Formula  Symmetry  Case  experiment  Method  Volume [Å³ per atom]
Hf3SnO8  No. 65  -  -  PBEsol  10.7
KLaTi2O6  No. 25  -  -  r²SCAN  12.0
W4Se7Te  Pm  +1.6% biaxial strain in the (001) plane  -  GFN1-xTB (tight binding)  19.4
BeO  Fm-3m  -  BeO (P63mc): volume = 6.90 Å³/atom (diffraction)  PBEsol  5.9
PtCo3Si4  Amm2  +0.5% biaxial strain in the (010) plane  -  PBEsol  11.8
ZrAu2  No. 139  -  -  SevenNet-l3i5 (machine-learned potential)  19.3
Zr4CSb4  No. 139  -  -  PBEsol  29.9
Hg2SbBr  R3m  -  -  PBE+D3(BJ)  35.6